DFT results

formula	space group	case	experiment	functional	remark	result
VS2	R-3m	with the lattice vectors of TaS2	-	DFT-HSE06	-	maximum spin magnetic moment on a single atom 1.206 μ_B
CdNiC2O6	R-3	+2% biaxial strain in the (0001) plane, other dimensions held	-	DFT (LDA)	-	maximum spin magnetic moment on a single atom 1.565 μ_B
cubic perovskite SrRuO3	-	-	SrRuO3 (Pnma): ordered moment = 1.4 μB (for Ru, neutron powder diffraction)	DFT-HSE06	-	maximum spin magnetic moment on a single atom 1.244 μ_B
Mg2Mn2S3Te	Pm	-	-	PBEsol+SOC	-	maximum spin magnetic moment on a single atom 4.058 μ_B; maximum on-site orbital magnetic moment (absolute value) 0.021 μ_B
BaNi2Ge2O7	I4/mmm	-	-	r2SCAN+rVV10	not the ground state	maximum spin magnetic moment on a single atom 1.673 μ_B
ScVO2Br2	Pmm2	-	-	HISS	-	maximum spin magnetic moment on a single atom 1.687 μ_B
VInF3	Pm-3m	-	-	AM05	-	maximum spin magnetic moment on a single atom 2.153 μ_B
CoPt3O6	Cmmm	external pressure of 8 GPa	-	r2SCANh	not the ground state	maximum spin magnetic moment on a single atom 2.706 μ_B